compound; symmetry; system; experiment; theory; remark; volume per atom [A^3/atom]
AuAgBr5; C2/m, no. 12; -; -; vdW-DF-cx; doubtful: it relaxed to a cell whose proportions differ from the given one's by over 8%; 31
Ta2Mo5; R-3m, no. 166; (10-10)-plane biaxial strain: -1%; -; EAM (force field); -; 16
IrPtSi2; Pmc2_1, no. 26; -; -; rVV10; -; 15
Cs2HfBr5I; I4mm, no. 107; (110)-plane biaxial strain: -1%; -; HSE06; -; 40
PdAu8; I4/mmm, no. 139; -; -; SG4; -; 17
C4H6N10; P2_1/c, no. 14; -; volume 9.22 Å³/atom (193 K, diffraction); rVV10; -; 9
TiVCr2N4; Pmmm, no. 47; pressure: 2 GPa; -; r2SCAN; -; 9
C7H4BrNS; P2_1, no. 4; pressure: 1.5 GPa; -; PET-OMat-S+D3(BJ) (machine-learned potential); -; 11
alpha-CaF2; -; ε_[111] = -1%, uniaxial; unstrained CaF2 (Fm-3m): volume 13.59 Å³/atom (298 K, diffraction); HSE06; -; 14
C20H20F6O4PS12; P-1, no. 2; pressure: 0.5 GPa; C20H20F6O4PS12 (P-1) at ambient pressure: volume 12.20 Å³/atom (293 K, diffraction); rVV10; -; 11
MgRhCuZn; Pmmm, no. 47; -; -; r2SCAN; -; 14
Fe4Si3Ge3; C222, no. 21; -; -; PBEsol; -; 12
Ta2MoO8; Cmm2; +2.4% biaxial strain in the (100) plane; -; MS2; -; 14
SnCd3STe3; P3m1, no. 156; -; -; r2SCAN; -; 34
In8P7Sb; P-4m2, no. 115; -; -; GFN1-xTB (tight binding); -; 27
rock salt NbC; -; (110)-plane biaxial strain: +1.6%; unstrained NbC (Fm-3m): volume 11.16 Å³/atom (diffraction); PBEsol; -; 11
V2AlN; P6_3/mmc, no. 194; -; -; HSEsol; -; 11
CaIr2Al7; I4/mmm; -; -; PBEsol; -; 18
CaSc2O4; Pnma; +1.5% uniaxial strain along [010]; unstrained CaSc2O4 (Pnma): volume 12.20 Å³/atom (diffraction); PBEsol; -; 12
C4H8N2O4; C2/m; -; volume 9.35 Å³/atom (diffraction); rVV10; -; 9
VTiTaGe3; Imm2, no. 44; -; -; PBEsol; -; 17
Pd6NiBi; P4/mmm, no. 123; ε_[001] = -2%, uniaxial; -; PET-OMat-S (machine-learned potential); -; 16
MgTi2Pt9; P4/mmm, no. 123; -; -; SevenNet-l3i5 (machine-learned potential); -; 16
SrCuSF; P4/nmm, no. 129; -; volume 16.94 Å³/atom (diffraction); MS2; -; 17